Calculated properties

Task: estimate the PET-OMAD-S (machine-learned potential) result for Zn4S3Te [P3m1].
Answer: mean atomic volume 21.3 Å3/atom

Task: estimate the PBEsol result for Tl2GaAl2N5 [I-4m2].
Answer: mean atomic volume 13.1 Å3/atom

Task: estimate the LAK result for hcp Ru [P6<sub>3</sub>/mmc].
Answer: mean atomic volume 14.1 Å3/atom
When it is measured, the volume is 13.57 Å³/atom (diffraction).

Q: What does r2SCAN give for SiGe [P6<sub>3</sub>mc]?
A: The mean atomic volume is 21.3 Å3/atom.

Q: What does r2SCAN give for YPdCu<sub>4</sub> intermetallic [R3m]?
A: The mean atomic volume is 15.0 Å3/atom.

Q: What does HSE06 give for Pd<sub>2</sub>NiSn intermetallic [Fm-3m]?
A: The mean atomic volume is 15.0 Å3/atom.

Task: estimate the r2SCAN result for NiCu<sub>3</sub> intermetallic [Pm-3m].
Answer: mean atomic volume 11.1 Å3/atom

Task: estimate the GFN1-xTB (tight binding) result for Ge<sub>3</sub>Si<sub>5</sub> [R3m] (-0.8% uniaxial strain along [0001]).
Answer: mean atomic volume 22.7 Å3/atom